{"compound": "CuAl2-type Ta2Ni", "space_group": "I4/mcm", "system": "-2% biaxial strain in the (100) plane", "method": "hybrid DFT (HSE06)", "volume [Å³/atom]": 15, "expt.": "unstrained Ta2Ni (I4/mcm): volume = 15.55 Å³/atom (diffraction)"}
{"compound": "Ga1 Ru4 Sc2 Zn1", "space_group": "#123", "method": "DFT (r2SCAN)", "volume [Å³/atom]": 15}